Computed values

Formula & Space group & Case & Theory & Remark & Result & lab value \\
\hline
AuCuIn & I4/mmm, #139 & (001) surface, 6.8 Å film & PET-MAD-S 1.6 (machine-learned potential) & - & surface energy per unit area 0.7 J/m^2 & - \\
ordered Mg$_{0.2}$Zn$_{0.8}$Rh & P4/mmm, #123 & $\mathrm{Ga_{Zn}}$ center (site 2 of 2), 1 in 16 & DFT-r2SCAN & - & unit cell dimension a 3.007 Å; c 15.03 Å; ⟨d⟩ from the doped site to its 8 NNs 2.575 Å; atomic volume change ΔΩ/Ω$_0$ 0.020 % & - \\
CoSiV & Pnma, #62 & (001) surface, 10.1 Å film & DFT-PBEsol & - & surface energy per unit area 3.3 J/m^2 & - \\
MgTe (magnesium telluride) & P4$_2$/mnm, #136 & - & DFT-r2SCAN & - & atomic volume 35 Å3/atom & MgTe (P63mc): volume = 32.42 Å³/atom (diffraction) \\
Y6Ge2Se3S & P-1 & neutral Se vacancy (site 2 of 2), 36-atom cell, from the pure elements & vdW-DF-C09 & doubtful: it includes the strain energy of another functional's geometry & defect formation enthalpy ΔH$_f$ 4.8 eV & - \\
Br$_2$Cl$_4$NbRb$_2$ & I4/mmm, #139 & - & PBEsol+DMFT & - & calculated energy band gap 0.0 eV & - \\
NbPtS2Te2 & P1 & - & HSE06+D3(BJ) & - & calculated energy band gap 0.0 eV & - \\
AlBaSnZn$_2$ & I4mm, #107 & (100) surface, 9.2 Å film & DFT-PBEsol & - & surface energy per unit area 0.8 J/m^2 & - \\